Q: What does HSE give for ordered Al$_{0.25}$Ga$_{0.75}$P$_{0.25}$As$_{0.5}$Sb$_{0.25}$ (space group P1, #1)?
A: The calculated band-gap energy is 1.43 eV.

Task: estimate the GW (G0W0 from HSE06) result for BeHg3S4 (space group R3m).
Answer: calculated band-gap energy 1.09 eV

Q: What does HSE give for Al2SSe2 (space group I41md) (at 2 GPa)?
A: The calculated band-gap energy is 3.42 eV.

Task: estimate the r²SCAN result for Al7P2As4Sb (space group R3m) (at 4 GPa).
Answer: calculated band-gap energy 0.37 eV

Task: estimate the HSEsol result for AgF$_6$KNaRb (space group F$\bar{4}$3m, #216).
Answer: calculated band-gap energy 0.00 eV

Task: estimate the r2SCAN+D3(BJ) result for ordered BiSe$_{1.75}$S$_{0.25}$ (space group Cm, #8).
Answer: calculated band-gap energy 0.98 eV

Task: estimate the vdW-DF3-opt1 result for Cu$_2$NaS$_4$V (space group P$\bar{4}$2m, #111).
Answer: calculated band-gap energy 0.90 eV

Q: What does DFT-LDA give for MoF6 (space group P-31m) (on the lattice of ReF6)?
A: The calculated band-gap energy is 3.81 eV.

Task: estimate the HSE result for ordered Cd$_{0.8}$Zn$_{0.2}$S (space group I$\bar{4}$m2, #119) ((001) in-plane biaxial strain of -2.4%).
Answer: calculated band-gap energy 2.23 eV

Task: estimate the r²SCAN result for AuInSe2 (space group I-42d) (on the lattice of AgInSe2).
Answer: calculated band-gap energy 0.00 eV

Q: What does HSE06+D3(BJ) give for Se$_2$Ti (space group P6$_3$mc, #186) ((0001) in-plane biaxial strain of -1%)?
A: The calculated band-gap energy is 0.00 eV.
When unstrained Se2Ti (1T, normal state (1x1x1), P-3m1) is measured, the band gap is 0.07 eV (300 K, earlier equilibrium experiments).

Q: What does HSE give for NiCl2 (space group P21/c) (on the lattice of PdCl2)?
A: The calculated band-gap energy is 2.69 eV.
Experimentally, unstrained NiCl2 (R-3m) has a band gap of 4.7 eV (single crystal, 100 K, photoconductivity).

Task: estimate the HSE result for InScSe$_2$ (space group P$\bar{3}$m1, #164).
Answer: calculated band-gap energy 0.00 eV

Q: What does GLLB-SC give for Na2InBiI6 (space group R3) (-1% biaxial strain in the (0001) plane)?
A: The calculated band-gap energy is 2.71 eV.

Task: estimate the HSE result for LiCN (space group Pnma) (+1.2% shear strain between [001] and [010]).
Answer: calculated band-gap energy 7.40 eV

Q: What does r2SCAN50 give for ordered In$_{0.25}$Al$_{0.75}$As$_{0.875}$P$_{0.125}$ (space group P3m1, #156)?
A: The calculated band-gap energy is 3.96 eV.